Task: estimate the DFT-r2SCAN result for hexagonal Nd2 P4 Zn3 (P63/mmc).
Answer: E_f -1.0 eV per atom

Q: What does r2SCAN+rVV10 give for tetragonal Ac1 Te2 Tl1 (P4/mmm)?
A: The E_f is -1.2 eV per atom.

Task: estimate the r2SCAN+U result for cubic Cl6 Cs2 Mg1 Mn1 (Fm-3m).
Answer: E_f -2.1 eV per atom

Q: What does DFT-r2SCAN give for TlSbSe2 (R3m)?
A: The E_f is -0.4 eV per atom.

Task: estimate the rev-vdW-DF2 result for monoclinic Al1 Cl4 I1 (C2).
Answer: E_f -1.2 eV per atom

Q: What does vdW-DF-cx give for rhombohedral ordered AgBr0.5Cl0.5 (R-3m)?
A: The E_f is -0.4 eV per atom.

Task: estimate the rev-vdW-DF2 result for rhombohedral F6 Hg3 Sn1 (R-3).
Answer: E_f -1.8 eV per atom

Q: What does DFT-r2SCAN give for tetragonal P2 Rb1 Ru2 (I4/mmm)?
A: The E_f is -0.7 eV per atom.

Q: What does DFT-r2SCAN give for NaCrSnS4 (Pm)?
A: The E_f is -1.0 eV per atom.

Q: What does r2SCAN+D4 give for hexagonal Ge2Sb2TeSe4 (P-3m1)?
A: The E_f is -0.2 eV per atom.

Task: estimate the DFT-PBEsol result for monoclinic S2 Sb2 Se1 (P21/m).
Answer: E_f -0.2 eV per atom

Task: estimate the r2SCAN+rVV10 result for trigonal F6 K1 Li1 Si1 (P312).
Answer: E_f -3.4 eV per atom

Q: What does DFT-r2SCAN give for trigonal Ge2 Si1 Te3 (P3m1)?
A: The E_f is 0.1 eV per atom.

Task: estimate the r2SCAN+D3 result for fluorite-type SrCl2 (Fm-3m).
Answer: E_f -2.9 eV per atom
Experimentally, SrCl2 (Fm-3m) has a formation enthalpy of -828 kJ/mol (standard enthalpy, from Born-Haber cycle data).

Task: estimate the DFT-r2SCAN result for rhombohedral Nd1 O2 Rb1 (R-3m).
Answer: E_f -2.8 eV per atom

Task: estimate the r2SCAN+rVV10 result for TaHg2In3Se2 (P-6m2).
Answer: E_f -0.4 eV per atom

Task: estimate the DFT-r2SCAN result for tetragonal Br4 Cl1 In1 Sn2 (I4/mcm).
Answer: E_f -0.9 eV per atom

Q: What does DFT-HSE06 give for Tl2Al2Sb2O7 (P-3m1)?
A: The E_f is -1.9 eV per atom.

Task: estimate the r2SCAN+rVV10 result for tetradymite-type Sb2Te2Se (R-3m).
Answer: E_f -0.2 eV per atom

Q: What does DFT-PBEsol give for rutile RhO2?
A: The E_f is -0.9 eV per atom.
In the lab, it shows a formation enthalpy of -245 kJ/mol, or -0.846 eV per atom (extrapolated from measurements at 850 to 1,050 K, at 298 K, from a solid-state electrochemical cell's emf).

Task: estimate the DFT-r2SCAN result for CsB3O5 (P41212).
Answer: E_f -2.6 eV per atom

Task: estimate the r2SCAN+rVV10 result for Ag2HgSnTe4 (I-4).
Answer: E_f -0.1 eV per atom

Task: estimate the r2SCAN+rVV10 result for Sr3NbON3 (R3m).
Answer: E_f -1.6 eV per atom

Q: What does DFT-r2SCAN give for NaLiTl (Cmcm)?
A: The E_f is -0.2 eV per atom.

Q: What does DFT (LDA) give for ZrNb2Os (P42/mmc)?
A: The E_f is -0.2 eV per atom.

Q: What does DFT-HSE06 give for rhombohedral Ag1 Se2 Y1 (R-3m)?
A: The E_f is -1.4 eV per atom.

Q: What does DFT-r2SCAN give for cubic Ge1 Mn3 S4 (Pm-3m)?
A: The E_f is -0.8 eV per atom.

Q: What does DFT (LDA) give for orthorhombic La1 Nb1 O6 Ti1 (Pna21)?
A: The E_f is -3.5 eV per atom.

Task: estimate the r2SCAN+D4 result for monoclinic O13 Te4 V2 (P21/c).
Answer: E_f -1.6 eV per atom

Q: What does DFT-r2SCAN give for Y3Rh3Ga8 (Immm)?
A: The E_f is -0.8 eV per atom.

Task: estimate the DFT-r2SCAN result for AlB2 (I41/amd).
Answer: E_f 0.1 eV per atom
In experiments on AlB2 (P6/mmm), the formation enthalpy is -16 kcal/mol, or -0.231 eV/atom (298 K).

Q: What does DFT-r2SCAN give for trigonal Mo1 Na1 O6 V1 (P3)?
A: The E_f is -2.3 eV per atom.